| compound | space group | case | functional | remark | volume per atom [A^3/atom] | measured |
|---|---|---|---|---|---|---|
| C₂HfZr | R-3m | - | GGA-PBEsol | - | 12 | - |
| MgO₂Zn | R-3m | under biaxial strain of -1.6% in the (0001) plane | rigid-ion Morse (force field) | - | 9 | - |
| Co₂SiW | Fm-3m | - | GGA-PBEsol | - | 12 | - |
| Al₃Au₂Ga | Pmmm | under 3 GPa pressure | GGA-PBE | - | 19 | - |
| Hf₄N₇NbZr₂ | C2/m | uniaxial strain ε = +1.5% along [001] | MACE-MPA-0 (machine-learned potential) | - | 12 | - |
| Hf2Ti3O10 | R-3m | at 15 GPa | r2SCAN+rVV10 | - | 9 | - |
| Fe | I4/mmm | - | LDA | doubtful | 10 | Fe (Im-3m): volume 11.70 Å³/atom (8 K, diffraction) |
| Ge₂SeTe | Cm | uniaxial strain ε = +0.75% along [010] | r²SCAN | - | 26 | - |
| AlO₅ScZr | Amm2 | under 6 GPa pressure | MACE-MPA-0 (machine-learned potential) | - | 12 | - |
| LaYN2 | R-3m | - | PET-OMAD-S (machine-learned potential) | - | 16 | - |
| Pt₂TiZn | Fm-3m | - | MACE-MPA-0 (machine-learned potential) | - | 15 | - |
| O₃PTl | P-42₁c | uniaxial strain ε = -0.5% along [001] | GGA-PBEsol | - | 16 | - |